When PtVS₂Se₂ (No. 12) is calculated with DFT (LDA), the magnetization M is 0.19 μB/atom. When VNI (No. 65) (at a pressure of 6 GPa) is calculated with optB86b-vdW, the magnetization M is 0.17 μB/atom. When NiBaGeO₄ (No. 19) is calculated with PBE+U, the magnetization M is 0.00 μB/atom. When NiFe (R-3m) is calculated with DFT-PBEsol, the magnetization M is 1.57 μB/atom. When NiFe (alloy, Fm-3m) is measured, the saturation moment per atom is 1.64 μB (magnetic induction). We ran DFT (LDA) on SnNiCuCo (No. 216) and found that its magnetization M is 0.07 μB/atom. We ran DFT-PBE on TlNi₄Cr (No. 156) and found that its magnetization M is 0.00 μB/atom. We ran DFT-PBEsol on CaCoO3 (Pm-3m) (at 4 GPa) (remark: doubtful) and found that its magnetization M is 0.48 μB/atom. When yttrium chromite (No. 167) (-1.5% (0001) biaxial strain) is calculated with DFT (r2SCAN), the magnetization M is 0.00 μB/atom. When o-lithium manganese(III) oxide (+0.5% (010) biaxial strain) is calculated with LAK, the magnetization M is 0.00 μB/atom. When Co₃LaBa₂O₇ (No. 47) is calculated with vdW-DF2, the magnetization M is 0.57 μB/atom. We ran DFT-PBE on PtVTe₄ (No. 10) (-3% (001) biaxial strain) and found that its magnetization M is 0.29 μB/atom. When SnFe₂BaO₆ (No. 146) is calculated with SCAN, the magnetization M is 0.00 μB/atom. When Pb₂Mn₂Ca (No. 139) (AFM stacking of FM (001) layers) is calculated with r²SCAN+rVV10, the magnetization M is 0.00 μB/atom. We ran PW91 on CoIr₂Ru₃ (No. 164) ([0001] axis strained by +1.5%, remaining dimensions unchanged) and found that its magnetization M is 0.24 μB/atom. We ran DFT (r2SCAN) on VMnO₂S₂ (No. 6) (at a pressure of 8 GPa) and found that its magnetization M is 0.71 μB/atom. When Ni₄Mg₈B (No. 227) is calculated with DFT-PBE, the magnetization M is 0.00 μB/atom. We ran DFT-PBE on Co₃MnLi₂O₈ (No. 160) (remark: doubtful) and found that its magnetization M is 0.14 μB/atom. We ran DFT-PBE on VHfS₄ (No. 164) (-2% (0001) biaxial strain) and found that its magnetization M is 0.17 μB/atom. When VZrHf₂O₈ (No. 65) (-2.4% (001) biaxial strain) is calculated with DFT-PBEsol, the magnetization M is 0.08 μB/atom. When RuZrSr₂O₆ (No. 87) ([100] axis strained by +3.6%, remaining dimensions unchanged) is calculated with rev-vdW-DF2, the magnetization M is 0.20 μB/atom. We ran DFT-PBEsol on CuPdCoFe (No. 47) and found that its magnetization M is 1.23 μB/atom. When TiW2NbCo8 (P3m1) is calculated with DFT-PBE (remark: doubtful), the magnetization M is 0.06 μB/atom. When NbTiCrN₃ (No. 156) (-2% (112̄0) biaxial strain) is calculated with DFT-PBEsol, the magnetization M is 0.35 μB/atom. We ran DFT (LDA) on manganese gallium nitride (No. 221) (sheared by +5.4% between the [110] and [001] axes) and found that its magnetization M is 0.58 μB/atom.